DFT results

| compound | symmetry | system | theory | remark | net magnetic moment μ [μ_B/atom] | measured |
|---|---|---|---|---|---|---|
| Al4Pt2Cr | No. 166 | - | HSE06 | - | 0.0 | - |
| Fe5InAl4 | P4/mmm | - | LDA | - | 0.5 | - |
| Ba2CuFeO3S | P4/nmm | -3.6% biaxial strain in the (100) plane, other dimensions held | HSE06 | - | 0.6 | - |
| Ruddlesden–Popper V2Sr3O7 | - | - | WC | - | 0.1 | - |
| FeNi2 | P-3m1 | - | r2SCAN | - | 1.4 | FeNi2 (alloy, Fm-3m): saturation moment per atom 1.444 μB (2 K, SQUID) |
| antifluorite ReK2Cl6 | No. 225 | - | r2SCAN | not the ground state | 0.3 | - |
| Cr2MnSiSe6 | No. 146 | - | HSE06 | - | 1.1 | - |
| FeAgO2 | No. 194 | moments aligned ↑↑↓↓ | r2SCAN-L | - | 0.0 | - |
| MnMoCaP2 | No. 119 | - | PBEsol | - | 0.5 | - |
| RuLaSrBaO6 | No. 216 | - | HSE06 | not the ground state | 0.3 | - |
| WCrN2 | No. 8 | (001) in-plane biaxial strain of -2.25%, no out-of-plane cell relaxation | LDA | - | 0.0 | - |
| Co2PtFeMn2 | No. 99 | - | PBEsol | - | 2.2 | - |
| Fe2WV2 | No. 166 | - | LDA | - | 0.6 | - |
| cubic VPbO3 | No. 221 | at the lattice parameters of BaVO3 | SCAN | - | 0.2 | - |
| V3Mn4Si | R-3m | -1% uniaxial strain along [1-100] | PBEsol | - | 0.1 | - |
| NpSi2 | No. 15 | +2% isotropic strain within the (010) plane | N12 | - | 0.0 | - |
| Pd3Fe | No. 59 | 90° spin spiral | WC | - | 0.0 | Pd3Fe (phase not stated): saturation moment per atom 1.09 μB (atomically ordered, extrapolated to 0 K and infinite field, magnetic induction) |
| MnHf6AsP | No. 174 | (0001)-layered antiferromagnetic order | PBEsol | doubtful | 0.0 | - |
| Bi2NiMn6 | No. 189 | -1% isotropic strain within the (10-10) plane | PBEsol | doubtful | 0.0 | - |
| Sn2VTiS8 | No. 164 | (0001) in-plane biaxial strain of -3.6%, no out-of-plane cell relaxation | HSE06+D3(BJ) | - | 0.1 | - |
| SrRhO3 | Imma | - | r2SCAN | - | 0.2 | - |
| defect chalcopyrite Ga2MnSe4 | - | +−+− spin arrangement | PBEsol+U | - | 0.0 | - |
| CrAu3 | Pm-3m | spins up-up-down | MS0 | - | 0.4 | - |
| Al5Co | No. 164 | - | PBEsol | - | 0.1 | - |
| SnCo2Cr | No. 225 | - | r2SCAN | - | 1.0 | - |
| NbTaCr2C4 | No. 160 | R3m chemical order, 20% hetero-pairs | r2SCAN | - | 0.5 | - |
| MnMo3Ga4 | P4/mmm | - | PBEsol | not the ground state | 0.4 | - |
| Au6Mn5 | Immm | - | PBEsol | - | 0.4 | - |
| ZnPt5Co4 | No. 123 | - | LDA | - | 0.9 | - |
| AgNiCr2 | No. 123 | - | PBEsol | - | 0.0 | - |
| TiCr2AlC2 | P63/mmc | at 10 GPa | HSE06 | - | 0.7 | - |
| CrGa | Pm-3m | - | PBEsol+SOC | - | 0.0 | - |